Simulation summary

Within r2SCAN+rVV10, the (100) SrZn3 surface (space group C2/m) (film thickness 15.2 Å) is found to have a work function of 3.03 eV.
Within revTPSS, Al_Si (site 1 of 2) in keatite (silica) (space group P43212) (1 out of 12) (remark: doubtful: it includes the strain energy of another functional's geometry) is found to have a substitution energy of 2.54 eV.
N_P (site 1 of 2) in As3Ga7P2Sb2 (space group R3m) (x_N = 12.5%) was studied in r2SCAN, where its lattice constant a equals 4.039 Å, its lattice constant c equals 69.29 Å, its mean distance from the doped site to its 4 nearest neighbours equals 2.127 Å and its change in volume per atom equals -1.658 %.
Within r2SCAN, Ag4BaMg2Zn (space group R-3m) is found to have a density of states within about 0.2 eV of the Fermi level of 0.430 states/eV per atom.
Neutral Cd_Te (site 1 of 2) in Cd6SSe2Te3 (space group P-4m2) (cell size N_atoms = 24) was studied in r2SCAN (remark: doubtful: the k-points may have missed a band edge, or a crossing of bands), where its calculated gap between filled and empty levels equals 0.063 eV.
A film, in (101) orientation, of CCo4Ga2Mn2 (slab thickness of about 8 Å, indexed in the ordered cell, Co atoms nearest the surface replaced with Rh) was studied in PBEsol, where its calculated band gap equals 0.00 eV.
Within r2SCAN, Be_Ge (site 2 of 2) in germanium diselenide (GeSe2) (space group Fdd2) (1 out of 12) is found to have a mean distance from the doped site to its 4 nearest neighbours of 2.254 Å and a change in volume per atom of 6.830 %.
Within PBEsol, Ca2Ga3Ni2 (space group C2/m) is found to have a volume of 17.9 Å³ per atom.
the (010) HfNiSi3Ti surface (space group Amm2) (film thickness 7.4 Å) was studied in PBEsol, where its mean distance to the nearest neighbour equals 2.399 Å, its distance between the film's outermost nuclei equals 5.888 Å and its shortest distance between two atoms equals 2.218 Å.
W_Si in full-Heusler Co2FeSi (1 out of 8) was studied in PBEsol, where its substitution energy equals 2.00 eV.
Neutral He_i in Hf6InN (space group R-3) (pure-element reservoirs, 32-atom supercell) was studied in PBEsol, where its formation energy equals 2.79 eV.
Within r2SCAN, S_Se in stannite copper cadmium germanium selenide (1 out of 16) is found to have a lattice constant a of 5.759 Å, a lattice constant c of 11.03 Å, a mean distance from the doped site to its 4 nearest neighbours of 2.356 Å and a change in volume per atom of -0.946 %.
Ru substituting for Pd (next to 6 Ge, 2 Ni and 2 Pt) in PtPd2Ni5Ge8 (space group Pm) (1 in 4) was studied in HSE06, where its density of states within about 0.4 eV of the Fermi level equals 0.221 states/eV per atom.
Within HSE12, FeTaV (space group P4/nbm) is found to have a density of states within about 0.4 eV of the Fermi level of 0.520 states/eV per atom.
Within HSE06, ZnO2 (space group Pa-3) is found to have a calculated widest gap near the Fermi level of 4.540 eV and a calculated gap between filled and empty levels of 4.540 eV. In the lab, ZnO2 (Pa-3) shows a band gap of 4.6 eV (nanostructure, optical absorption).
Within TPSS, As_Te (site 2 of 2) in Ge4SeTe3 (space group Cm) (1 out of 9) (remark: doubtful: it includes the strain energy of another functional's geometry) is found to have a substitution energy of 0.50 eV.
Co_Li in K2LiSb (space group Cmcm) (1 out of 8) was studied in PBEsol, where its net spin moment of the cell equals 2 μB and its largest spin moment on one atom equals 1.763 μB.
Within optB88-vdW, Pb2Se4Sn (space group Cm) is found to have a density of states within about 0.4 eV of the Fermi level of 0.309 states/eV per atom.
Within LDA, the (10-10) Al6Ge2Rh surface (space group P-62m) (film thickness 17.5 Å) (remark: doubtful: it includes the strain energy of another functional's geometry) is found to have a surface energy of 0.93 J/m².
Au3CuSc4 (space group P4/mmm) was studied in PBEsol, where its volume equals 18.3 Å³ per atom.
The (100) surface of U2Rh2In (space group P4/mbm) (3.8 Å film) was studied in PBEsol, where its mean distance to the nearest neighbour equals 2.619 Å, its distance between the film's outermost nuclei equals 1.966 Å and its shortest distance between two atoms equals 2.599 Å.
Hg_Ga (site 2 of 3) in Ga3In3SeTe5 (space group Cm) (1 out of 9) was studied in rVV10, where its substitution energy equals 0.94 eV.
Within r2SCAN, Ge_Mo (site 2 of 2) in Mo2O9Zn3 (space group P21/m) (1 out of 4) is found to have a substitution energy of 6.03 eV.
Within PET-MAD-S 1.6 (machine-learned potential), a neutral Ca-on-Pt antisite (4-fold site) in Ca2RhPt3Si4 (space group P-4m2) (40-atom cell, from the pure elements) is found to have a formation energy of 3.49 eV.
Within PBEsol, Hg_Zn (next to 4 Ta and 8 Zn) in CuTaZn2 (space group P4mm) (1 out of 16) is found to have a substitution energy of 0.55 eV.
Within r2SCAN-L, neutral V_Co (next to 2 Al, 6 Co and 4 Ti) in Al3Co3Ti2 (space group P4mm) (pure-element reservoirs, 32-atom supercell) (remark: doubtful: it includes the strain energy of another functional's geometry) is found to have a formation energy of 1.48 eV.
The (110) surface of TaMn2Si (space group Fm-3m) (4.1 Å film) was studied in HISS, where its density of states within about 0.2 eV of the Fermi level equals 0.305 states/eV per atom, its spin polarisation near the Fermi level equals -19.44 % and its largest spin moment on one atom equals 3.520 μB.
Within PBEsol, CuGa2LiSe4 (space group I-42m) is found to have an elastic constant C44 of 29.88 GPa, a highest zone-centre vibration of the computed cell of 388.9 cm⁻¹, a Poisson's ratio (Hill average) of 0.313, a longitudinal speed of sound in a polycrystal of 4.172 km/s, a transverse speed of sound in a polycrystal of 2.176 km/s and an elastic Debye temperature of 258.9 K.
Within r2SCAN, platinum ditelluride (PtTe2) (space group P-3m1) is found to have a density of states within about 0.4 eV of the Fermi level of 0.357 states/eV per atom.
The (11-20) surface of La4Zn3Ga (space group R-3m) (5.2 Å film) was studied in HSE06, where its calculated band gap equals 0.00 eV.
Within r2SCAN, AlNb5 (space group Cmmm) is found to have a formation energy of -0.14 eV per atom.
Within HISS, the (110) Co4Zn surface (space group I4/m) (film thickness 11.8 Å) (remark: doubtful: it includes the strain energy of another functional's geometry) is found to have a surface energy of 1.39 J/m².